| Compound | Symmetry | System | lab value | Functional | Remark | Highest zone-center phonon [cm⁻¹] |
|---|---|---|---|---|---|---|
| MoLi3O3F3 | R3 | under an applied pressure of 1.5 GPa | - | DFT-PBEsol | without LO-TO splitting | 923 |
| CuSc2La | P4mm | in the unit cell of LaY2Cu | - | DFT-r2SCAN | without LO-TO splitting | 161 |
| MoGeSi | Fdd2 | - | - | PET-OMAD-S (machine-learned potential) | without LO-TO splitting | 352 |
| LaTeF | P4/nmm | - | - | DFT (LDA) | without LO-TO splitting | 276 |
| GeSSe | P3m1 | in the unit cell of HfSSe | - | r2SCAN+D3(BJ) | without LO-TO splitting | 348 |
| Zn5CdTe6 | P3m1 | - | - | DFT-PBEsol | without LO-TO splitting | 199 |
| SnSrN | P4/nmm | - | - | HSE12s | without LO-TO splitting | 669 |
| barium stannate | Cmcm | - | BaSnO3 (cubic perovskite, Pm-3m): highest zone-centre phonon = 723 cm⁻¹ (single crystal, LO3 mode, flux-grown, far-IR spectroscopy) | DFT-r2SCAN | without LO-TO splitting | 651 |
| HgCd2S2Te | Imm2 | +3% biaxial strain parallel to (010), zero out-of-plane strain | - | Stillinger-Weber (force field) | without LO-TO splitting | 344 |
| Ga3AlP3Sb | R3m | on the lattice of Ga3AlP3As | - | PET-OMat-S (machine-learned potential) | without LO-TO splitting | 461 |
| Sn2HfTe6 | P-3m1 | biaxially strained by -1% in the (0001) plane | - | rVV10 | without LO-TO splitting | 163 |
| Ga2ZnAu2 | P-3m1 | - | - | HSE12s | without LO-TO splitting | 225 |
| LiAu3Y4 | P4/mmm | - | - | DFT-HSE06 | without LO-TO splitting | 332 |
| MoNb3S8 | R3m | biaxially strained by +3% in the (0001) plane | - | r2SCAN+D3(BJ) | without LO-TO splitting | 391 |
| ScFBrI | R3m | - | - | r2SCAN+D3(BJ) | without LO-TO splitting | 332 |
| IBrCl2 | P-1 | under an applied pressure of 2 GPa | - | r2SCAN+D3(BJ) | without LO-TO splitting | 313 |
| Sn2TaZrS8 | C2/m | - | - | PET-MAD-S 1.6 (machine-learned potential) | without LO-TO splitting | 356 |
| Hg2Cd2SSe2Te | Amm2 | - | - | Stillinger-Weber (force field) | without LO-TO splitting | 333 |
| R-niobium pentoxide | C2/m | uniaxially strained by -1% along [001] | unstrained Nb2O5 (N, C2/m): highest zone-centre phonon = 995 cm⁻¹ (298 K) | DFT-PBEsol | without LO-TO splitting | 810 |
| TaWTiC3 | Imm2 | - | - | DFT-PBEsol | without LO-TO splitting | 673 |
| VZnGa2 | P4/mmm | - | - | MACE-MPA-0 (machine-learned potential) | without LO-TO splitting | 211 |
| Al2Rh3Y | P6/mmm | - | - | DFT-HSE06 | without LO-TO splitting | 418 |
| Ni5Mo | Cmmm | under an applied pressure of 4 GPa | - | DFT-r2SCAN | without LO-TO splitting | 282 |
| AlBaP2O8 | P-3m1 | - | - | MACE-MPA-0 (machine-learned potential) | without LO-TO splitting | 997 |
| AuYTe2 | R3m | - | - | vdW-DF-C09 | without LO-TO splitting | 214 |
| HgP2 | Pna21 | uniaxially strained by +0.75% along [001] | - | DFT-r2SCAN | without LO-TO splitting | 461 |
| Bi2CdTe2Se2 | C2 | - | - | DFT-PBEsol | without LO-TO splitting | 138 |
| NbTaHfC3 | P-3m1 | - | - | DFT-PBEsol | without LO-TO splitting | 701 |
| chalcopyrite silver gallium sulfide | - | uniaxially strained by +1.2% along [110] | unstrained AgGaS2 (I-42d): highest zone-centre phonon = 368.3 cm⁻¹ (E(TO) mode) | MACE-MPA-0 (machine-learned potential) | without LO-TO splitting | 325 |
| CuGe4S2Se3 | R3m | - | - | DFT-r2SCAN | doubtful: it relaxed to a cell whose proportions differ from the given one's by over 8%; without LO-TO splitting | 351 |
| InLuY2O | P4/mmm | - | - | DFT-PBEsol | without LO-TO splitting | 408 |
| GaRhCa2N | P4/mmm | - | - | DFT-r2SCAN | without LO-TO splitting | 729 |